DFT results

compound; space group; system; theory; result; expt.
tetragonal Ca2FeO3Br; P4/nmm; -; DFT-r2SCAN; enthalpy of formation -2.52 eV atom⁻¹; -
KAlTe2; I4/mcm; -; HSEsol; calculated band gap 2.43 eV; -
trigonal Ta3ReRu2; P-3m1; -; DFT-PBE; enthalpy of formation -0.33 eV atom⁻¹; -
tetragonal CsMnP; P4/nmm; -; r2SCAN+rVV10; calculated band gap 0.89 eV; -
rhombohedral ZrTi4C5; R-3m; -; DFT-r2SCAN; "density ρ 5.30 g/cc; ΔE vs. competing phases 46 meV/atom; cohesive energy per atom 7.19 eV atom⁻¹; D(EF) 0.13 per eV per atom"; -
tetragonal La2Au2Cd; P4/mbm; -; DFT-r2SCAN; bulk elastic modulus 70 GPa; -
tetragonal Tl2HgSnSe4; I-42m; temperature: 300, carriers: holes, doping: 19; phonons at Γ and the response to a field (r2SCAN+rVV10); "static dielectric constant used in AMSET 26.7; ħω_po 12 meV"; -
hafnium indium carbide MAX phase; P63/mmc; wavelength: 633, thickness: 10; DFT-r2SCAN; "CIELAB chroma C*ab 1; solar-weighted absorptance of a planar surface 48 %; T_vis (10 nm film) 27 %; hyperbolic bandwidth 0.00 eV"; -
orthorhombic MgH(BH4); Pbcm; -; DFT-r2SCAN; enthalpy of formation -0.19 eV atom⁻¹; -
tetragonal InPS4; I-4; -; DFT-HSE06; calculated min. direct gap 3.61 eV; band gap = 3.44 eV
rhombohedral YAg2BiSe4; R-3m; -; r2SCAN+rVV10; average volume per atom 24.0 Å3/atom; -
BiRuSe; P21/c; -; DFT-HSE06; calculated min. direct gap 1.04 eV; -
rhombohedral LiBe2FeO4; R-3m; -; r2SCAN+U; calculated band gap 1.47 eV; -
rhombohedral Ni3IrO6; R3; -; r2SCAN+U; "density ρ 7.69 g/cc; ΔE vs. competing phases 24 meV/atom"; -
Mg7Fe4O8(OH)10; P-3m1; -; r2SCAN+rVV10; calculated band gap 1.32 eV; -
monoclinic SiPN3; P21; -; DFT-r2SCAN; average volume per atom 11.2 Å3/atom; -
RbPF6; R-3; -; r2SCAN0; magnetization M 0.00 Bohr magnetons per atom; -
CuInSiS4; I-4; -; DFT-r2SCAN; "density ρ 3.64 g/cc; ΔE vs. competing phases -7 meV/atom; cohesive energy per atom 3.95 eV atom⁻¹"; -
hexagonal CaNi3In2; P6/mmm; compare: mixture; RPBE; "volume V from the Hammer–Hansen–Nørskov functional (RPBE) 18.61 Å3/atom; ΔEf (RPBE) -0.204 eV atom⁻¹"; -
monoclinic PtClF; P21; -; r2SCAN+rVV10; magnetization M 0.00 Bohr magnetons per atom; -
orthorhombic silver aluminum sulfide; Pmc21; -; DFT-HSE06; calculated band gap 2.82 eV; AgAlS2 (I-42d): band gap = 3.13 eV (single crystal, room-temperature gap)
YPdAs; P63/mmc; -; DFT-r2SCAN; magnetization M 0.00 Bohr magnetons per atom; -
hexagonal manganese(II) oxide; P-6m2; start: HSE06; spin-polarised G₀W₀@HSE06; E(lowest unoccupied d) − E_CBM (G₀W₀/HSE06) 1.75 eV; -
hexagonal DyMg3; P63/mmc; -; DFT-PBE; average volume per atom 25.0 Å3/atom; DyMg3 (Fm-3m): volume = 24.27 Å³/atom (diffraction)
orthorhombic Sc2SnF8; Cmcm; -; r2SCAN+rVV10; enthalpy of formation -3.75 eV atom⁻¹; -
tetragonal LuBiV2O8; I-4m2; -; r2SCAN with spin-orbit coupling; "valence-band-edge spin splitting calculated with r²SCAN 20 meV; CBM spin splitting (r2SCAN) 0.000 meV; r2SCAN Rashba coefficient αR at the CBM 0.01 eV Å; valence-band-edge valley splitting calculated with r²SCAN 20 meV"; -
Ti6Nb7Mo3Cu2; P4mm; -; DFT-r2SCAN; enthalpy of formation -0.02 eV atom⁻¹; -
orthorhombic chromium sulfide bromide; Pmmn; -; DFT-HSE06; calculated min. direct gap 1.78 eV; optical gap = 1.34 eV (295 K, exciton resonance from polarised reflectance)
monoclinic GdOI2; C2/m; -; r2SCAN+rVV10; "density ρ 6.24 g/cc; ΔE vs. competing phases 45 meV/atom; cohesive energy per atom 4.71 eV atom⁻¹"; -
hexagonal calcium metaborate; P6322; -; the learned potential PET-MAD, at its own relaxed structure and not DFT's; "volume V from ML-potential-only geometry optimization 9.14 Å3/atom; energy of formation from structural optimisation using only a machine-learning force field -2.874 eV atom⁻¹; energy above the hull after geometry optimization with a machine-learning force field alone 67 meV/atom"; -
orthorhombic strontium azide; Fddd; -; r2SCAN+rVV10; bulk elastic modulus 46 GPa; bulk modulus = 49.1 GPa
monoclinic NaMoClF3; Cc; -; DFT-r2SCAN; average volume per atom 15.2 Å3/atom; -